Crystal  Method  Cell volume per atom [A^3/atom]  lab value
C15 HfNi₂  r²SCAN+rVV10  13.3  volume 13.72 Å³/atom (diffraction)